trigonal Ba$_{2}$O$_{9}$SrTi$_{3}$ [P3m1] by PBEsol => elastic stiffness constant C$_{33}$ 257.1 GPa, elastic stiffness constant C$_{44}$ 42.70 GPa, polycrystalline Poisson's ratio ν (Hill average) 0.303, polycrystalline longitudinal elastic wave velocity v$_{l}$ 6.065 km s⁻¹, v$_{t}$ (polycrystal) 3.226 km s⁻¹, Debye temperature from elastic constants 463.8 K
tetragonal Al$_{2}$Ni$_{3}$Zn [P4/mmm] by GAM => elastic stiffness constant C$_{33}$ 179.8 GPa, elastic stiffness constant C$_{44}$ 132.6 GPa, polycrystalline Poisson's ratio ν (Hill average) 0.268
Mg4NbS5 [I4/m] by PBEsol => elastic stiffness constant C$_{33}$ 222.9 GPa, elastic stiffness constant C$_{44}$ 26.19 GPa, maximum zone-centre vibrational frequency of the computational cell 333.0 cm-1, polycrystalline Poisson's ratio ν (Hill average) 0.300, polycrystalline longitudinal elastic wave velocity v$_{l}$ 6.475 km s⁻¹, v$_{t}$ (polycrystal) 3.459 km s⁻¹
hexagonal C$_{2}$GeSiW$_{4}$ [P$\bar{6}$m2] by PBEsol => elastic stiffness constant C$_{33}$ 355.0 GPa, elastic stiffness constant C$_{44}$ 108.5 GPa, polycrystalline Poisson's ratio ν (Hill average) 0.355, polycrystalline longitudinal elastic wave velocity v$_{l}$ 5.146 km s⁻¹, v$_{t}$ (polycrystal) 2.437 km s⁻¹, Debye temperature from elastic constants 347.9 K
tetragonal BrCaCl$_{2}$Cs [P4/mbm] by PBEsol => elastic stiffness constant C$_{33}$ 52.02 GPa, elastic stiffness constant C$_{44}$ 9.44 GPa, maximum zone-centre vibrational frequency of the computational cell 249.8 cm-1, mixing enthalpy with respect to P4/mbm CsCaCl$_{3}$ and P4/mbm CsCaBr$_{3}$ -0.127 meV per atom, polycrystalline Poisson's ratio ν (Hill average) 0.273, polycrystalline longitudinal elastic wave velocity v$_{l}$ 3.498 km s⁻¹
trigonal MoP$_{4}$Ta$_{2}$W [P3m1] by PBEsol => elastic stiffness constant C$_{33}$ 469.2 GPa, elastic stiffness constant C$_{44}$ 223.9 GPa, polycrystalline Poisson's ratio ν (Hill average) 0.245, polycrystalline longitudinal elastic wave velocity v$_{l}$ 6.236 km s⁻¹, v$_{t}$ (polycrystal) 3.624 km s⁻¹, Debye temperature from elastic constants 487.9 K
Ti6Ga2P [P-62m] by PBEsol => elastic stiffness constant C$_{33}$ 201.4 GPa, elastic stiffness constant C$_{44}$ 93.57 GPa, polycrystalline Poisson's ratio ν (Hill average) 0.261, polycrystalline longitudinal elastic wave velocity v$_{l}$ 6.743 km s⁻¹, v$_{t}$ (polycrystal) 3.833 km s⁻¹, Debye temperature from elastic constants 508.6 K
tetragonal CaCdGe [P4/nmm] by HSE06 => elastic stiffness constant C$_{33}$ 97.24 GPa, elastic stiffness constant C$_{44}$ 33.34 GPa, polycrystalline Poisson's ratio ν (Hill average) 0.241, polycrystalline longitudinal elastic wave velocity v$_{l}$ 4.263 km s⁻¹, v$_{t}$ (polycrystal) 2.489 km s⁻¹, Debye temperature from elastic constants 284.7 K
tetragonal GeSi$_{3}$TaW [P4mm] by PBEsol => elastic stiffness constant C$_{33}$ 458.2 GPa, elastic stiffness constant C$_{44}$ 200.7 GPa, direction-averaged Drude plasma frequency 3.874 eV, ab-plane unscreened plasma frequency 4.487 eV, ħω_p,c 2.182 eV, orientationally averaged ρλ figure of merit 21.69 10⁻¹⁶ Ω m²
rhombohedral Cd$_{2}$Hg$_{2}$S$_{5}$Zn [R3m] by PBEsol => elastic stiffness constant C$_{33}$ 106.9 GPa, elastic stiffness constant C$_{44}$ 16.23 GPa, polycrystalline Poisson's ratio ν (Hill average) 0.367, polycrystalline longitudinal elastic wave velocity v$_{l}$ 3.837 km s⁻¹, v$_{t}$ (polycrystal) 1.759 km s⁻¹, Debye temperature from elastic constants 205.1 K
rhombohedral CNNbTi [R$\bar{3}$m] by PBEsol => elastic stiffness constant C$_{33}$ 523.6 GPa, elastic stiffness constant C$_{44}$ 215.9 GPa, polycrystalline Poisson's ratio ν (Hill average) 0.227, polycrystalline longitudinal elastic wave velocity v$_{l}$ 9.116 km s⁻¹, v$_{t}$ (polycrystal) 5.418 km s⁻¹, Debye temperature from elastic constants 823.0 K; vs experimental value: CNNbTi (alloy, Fm-3m): Poisson's ratio 0.22 (sound velocity)
hexagonal BaCu$_{3}$Pd$_{2}$ [P6/mmm] by PBEsol => elastic stiffness constant C$_{33}$ 195.9 GPa, elastic stiffness constant C$_{44}$ 52.22 GPa, direction-averaged Drude plasma frequency 4.733 eV, ab-plane unscreened plasma frequency 4.761 eV, ħω_p,c 4.675 eV, orientationally averaged ρλ figure of merit 15.37 10⁻¹⁶ Ω m²
hexagonal Al$_{3}$LaPd$_{2}$ [P6/mmm] by r2SCAN => elastic stiffness constant C$_{33}$ 211.7 GPa, elastic stiffness constant C$_{44}$ 59.35 GPa, polycrystalline Poisson's ratio ν (Hill average) 0.281, polycrystalline longitudinal elastic wave velocity v$_{l}$ 5.441 km s⁻¹, v$_{t}$ (polycrystal) 3.002 km s⁻¹, Debye temperature from elastic constants 376.2 K
tetragonal HfMg$_{2}$Y$_{3}$ [P4/mmm] by PBEsol => elastic stiffness constant C$_{33}$ 62.73 GPa, elastic stiffness constant C$_{44}$ 43.39 GPa, polycrystalline Poisson's ratio ν (Hill average) 0.262, polycrystalline longitudinal elastic wave velocity v$_{l}$ 4.028 km s⁻¹, v$_{t}$ (polycrystal) 2.286 km s⁻¹, Debye temperature from elastic constants 254.2 K
tetragonal Ru$_{2}$Sc$_{3}$Tl [P4/mmm] by SG4 => elastic stiffness constant C$_{33}$ 125.8 GPa, elastic stiffness constant C$_{44}$ 56.25 GPa, polycrystalline Poisson's ratio ν (Hill average) 0.302, polycrystalline longitudinal elastic wave velocity v$_{l}$ 4.686 km s⁻¹, v$_{t}$ (polycrystal) 2.497 km s⁻¹, Debye temperature from elastic constants 316.6 K
hexagonal Hf$_{2}$N$_{6}$NbV$_{3}$ [P$\bar{6}$m2] by PBEsol => elastic stiffness constant C$_{33}$ 658.3 GPa, elastic stiffness constant C$_{44}$ 132.9 GPa, polycrystalline Poisson's ratio ν (Hill average) 0.265, polycrystalline longitudinal elastic wave velocity v$_{l}$ 7.438 km s⁻¹, v$_{t}$ (polycrystal) 4.206 km s⁻¹, Debye temperature from elastic constants 652.2 K
trigonal AlNaS$_{2}$ [P$\bar{3}$m1] by PBEsol => elastic stiffness constant C$_{33}$ 116.7 GPa, elastic stiffness constant C$_{44}$ 28.48 GPa, polycrystalline Poisson's ratio ν (Hill average) 0.242, polycrystalline longitudinal elastic wave velocity v$_{l}$ 6.580 km s⁻¹, v$_{t}$ (polycrystal) 3.841 km s⁻¹, Debye temperature from elastic constants 485.4 K
tetragonal AgGa$_{4}$LaMg [P4/mmm] by PBEsol => elastic stiffness constant C$_{33}$ 146.2 GPa, elastic stiffness constant C$_{44}$ 37.86 GPa, polycrystalline Poisson's ratio ν (Hill average) 0.260, polycrystalline longitudinal elastic wave velocity v$_{l}$ 4.311 km s⁻¹, v$_{t}$ (polycrystal) 2.455 km s⁻¹, Debye temperature from elastic constants 296.0 K
trigonal La$_{3}$Sb$_{2}$Se [P$\bar{3}$m1] by PBEsol => elastic stiffness constant C$_{33}$ 86.32 GPa, elastic stiffness constant C$_{44}$ 54.03 GPa, direction-averaged Drude plasma frequency 3.066 eV, ab-plane unscreened plasma frequency 3.252 eV, ħω_p,c 2.653 eV, orientationally averaged ρλ figure of merit 29.38 10⁻¹⁶ Ω m²
rhombohedral ordered Cs$_{1.5}$Li$_{1.5}$P [R$\bar{3}$m] by LDA => elastic stiffness constant C$_{33}$ 29.64 GPa, elastic stiffness constant C$_{44}$ 9.47 GPa, polycrystalline Poisson's ratio ν (Hill average) 0.354, polycrystalline longitudinal elastic wave velocity v$_{l}$ 2.860 km s⁻¹, v$_{t}$ (polycrystal) 1.361 km s⁻¹, Debye temperature from elastic constants 148.2 K
rhombohedral ordered NbSe$_{1.75}$S$_{0.25}$ [R3m] by rVV10 => elastic stiffness constant C$_{33}$ 51.90 GPa, elastic stiffness constant C$_{44}$ 9.16 GPa, maximum zone-centre vibrational frequency of the computational cell 327.8 cm-1, polycrystalline Poisson's ratio ν (Hill average) 0.316
rhombohedral Se$_{3}$V$_{2}$ [R$\bar{3}$c] by PBEsol (remark: not the ground state; doubtful) => elastic stiffness constant C$_{33}$ 165.6 GPa, elastic stiffness constant C$_{44}$ 101.0 GPa, polycrystalline Poisson's ratio ν (Hill average) 0.345
tetragonal BaLi$_{2}$O$_{4}$Sn [I$\bar{4}$2m] by PBEsol => elastic stiffness constant C$_{33}$ 98.59 GPa, elastic stiffness constant C$_{44}$ 25.24 GPa, polycrystalline Poisson's ratio ν (Hill average) 0.315, polycrystalline longitudinal elastic wave velocity v$_{l}$ 4.801 km s⁻¹, v$_{t}$ (polycrystal) 2.493 km s⁻¹, Debye temperature from elastic constants 346.4 K
tetragonal BeCdGeTe$_{4}$ [I$\bar{4}$] by PBEsol => elastic stiffness constant C$_{33}$ 55.13 GPa, elastic stiffness constant C$_{44}$ 27.47 GPa, polycrystalline Poisson's ratio ν (Hill average) 0.268, polycrystalline longitudinal elastic wave velocity v$_{l}$ 3.263 km s⁻¹, v$_{t}$ (polycrystal) 1.837 km s⁻¹, Debye temperature from elastic constants 197.2 K
tetragonal AgLiMgSe$_{4}$Ti [I$\bar{4}$] by HISS => elastic stiffness constant C$_{33}$ 49.81 GPa, elastic stiffness constant C$_{44}$ 15.84 GPa, maximum zone-centre vibrational frequency of the computational cell 348.7 cm-1, polycrystalline Poisson's ratio ν (Hill average) 0.363, polycrystalline longitudinal elastic wave velocity v$_{l}$ 3.748 km s⁻¹, v$_{t}$ (polycrystal) 1.738 km s⁻¹
tetragonal Ba$_{2}$BiBrCa$_{2}$Te$_{2}$ [I4/mmm] by PBEsol => elastic stiffness constant C$_{33}$ 57.43 GPa, elastic stiffness constant C$_{44}$ 11.09 GPa, maximum zone-centre vibrational frequency of the computational cell 140.8 cm-1, polycrystalline Poisson's ratio ν (Hill average) 0.250, polycrystalline longitudinal elastic wave velocity v$_{l}$ 3.244 km s⁻¹, v$_{t}$ (polycrystal) 1.872 km s⁻¹
rhombohedral scandium orthoaluminate [R$\bar{3}$] by PBEsol => elastic stiffness constant C$_{33}$ 326.5 GPa, elastic stiffness constant C$_{44}$ 106.9 GPa, polycrystalline Poisson's ratio ν (Hill average) 0.293, polycrystalline longitudinal elastic wave velocity v$_{l}$ 9.288 km s⁻¹, v$_{t}$ (polycrystal) 5.022 km s⁻¹, Debye temperature from elastic constants 773.8 K; vs experimental value: ScAlO3 (perovskite, Pnma): longitudinal speed of sound 10.08 km/s (isotropic aggregate value), transverse speed of sound 5.72 km/s (isotropic aggregate value)
La2InGe [P4/mmm] by HSE06 => elastic stiffness constant C$_{33}$ 74.77 GPa, elastic stiffness constant C$_{44}$ 22.44 GPa, polycrystalline Poisson's ratio ν (Hill average) 0.299, polycrystalline longitudinal elastic wave velocity v$_{l}$ 3.677 km s⁻¹, v$_{t}$ (polycrystal) 1.969 km s⁻¹, Debye temperature from elastic constants 215.2 K
tetragonal GaTiZr$_{4}$ [P4/mmm] by HSE06 => elastic stiffness constant C$_{33}$ 140.6 GPa, elastic stiffness constant C$_{44}$ 60.39 GPa, polycrystalline Poisson's ratio ν (Hill average) 0.308, polycrystalline longitudinal elastic wave velocity v$_{l}$ 5.062 km s⁻¹, v$_{t}$ (polycrystal) 2.664 km s⁻¹, Debye temperature from elastic constants 322.0 K
YScCTe [P-6m2] by HSE06 => elastic stiffness constant C$_{33}$ 201.7 GPa, elastic stiffness constant C$_{44}$ 71.34 GPa, polycrystalline Poisson's ratio ν (Hill average) 0.239, polycrystalline longitudinal elastic wave velocity v$_{l}$ 5.726 km s⁻¹, v$_{t}$ (polycrystal) 3.352 km s⁻¹, Debye temperature from elastic constants 406.6 K
Mo3Cu2 [I4/mmm] by PBEsol => elastic stiffness constant C$_{33}$ 331.9 GPa, elastic stiffness constant C$_{44}$ 81.99 GPa, polycrystalline Poisson's ratio ν (Hill average) 0.337, polycrystalline longitudinal elastic wave velocity v$_{l}$ 5.835 km s⁻¹, v$_{t}$ (polycrystal) 2.892 km s⁻¹, Debye temperature from elastic constants 401.9 K
tetragonal CdOSc$_{2}$Zr [P4/mmm] by LDA => elastic stiffness constant C$_{33}$ 274.6 GPa, elastic stiffness constant C$_{44}$ 69.99 GPa, polycrystalline Poisson's ratio ν (Hill average) 0.247, polycrystalline longitudinal elastic wave velocity v$_{l}$ 6.180 km s⁻¹, v$_{t}$ (polycrystal) 3.582 km s⁻¹, Debye temperature from elastic constants 464.2 K